Calculated properties

hybrid DFT (HSE06) gives monoclinic ordered Rb0.5K0.5IBr2 in #10 a calculated bandgap energy of 2.67 eV.
hybrid DFT (HSE06) predicts that tetragonal CsAuBrCl2 in #139 has a calculated bandgap energy of 1.09 eV.
r²SCAN+rVV10 predicts that cubic LiSr2MnH6 in #225 has a calculated bandgap energy of 1.58 eV.
hybrid DFT (HSE06) predicts that YBr3 in R-3 has a calculated bandgap energy of 4.96 eV.
hybrid DFT (HSE06) gives trigonal CaMg2N2 in #164 a calculated bandgap energy of 3.26 eV. Experimentally, it has a band gap of 3.25 eV (powder, optical reflectance).
hybrid DFT (HSE06) gives K2AgCoF6 in R-3 a calculated bandgap energy of 3.67 eV.
DD-r²SCANH with spin-orbit coupling predicts that cubic TcSeS in #216 has a calculated bandgap energy of 0.42 eV.
DFT (r2SCAN) predicts that hexagonal Ti2Ga in #194 has a calculated bandgap energy of 0.00 eV.
DFT (PBEsol) predicts that monoclinic BaAl2O4 in #8 has a calculated bandgap energy of 4.07 eV. In experiments on BaAl2O4 (P63), the band gap is 5.8 eV (approximate).
hybrid DFT (HSE06) gives MgTe in F-43m a calculated bandgap energy of 3.33 eV. In the lab, it shows a band gap of 3.4 eV (zincblende, direct, low temperature).
hybrid DFT (HSE06) predicts that cubic Na3AlF6 in #225 has a calculated bandgap energy of 8.40 eV.
DD-r²SCANH with spin-orbit coupling predicts that trigonal AgScSe2 in #156 has a calculated bandgap energy of 1.98 eV.
GW (G₀W₀@r²SCAN) gives monoclinic KSbP2S6 in #4 (start: r²SCAN) a calculated bandgap energy of 3.59 eV. Experimentally, it has a band gap of 2.9 eV (powder, 295 K, UV-vis diffuse reflectance).
DFT (r2SCAN) gives trigonal KBaCu2As2 in #164 a calculated bandgap energy of 0.00 eV.
hybrid DFT (HSE06) predicts that rhombohedral ordered Rb0.5Na0.5BH4 in #166 has a calculated bandgap energy of 6.95 eV.
DFT (r2SCAN) predicts that orthorhombic BaPtGe2 in #63 has a calculated bandgap energy of 0.00 eV.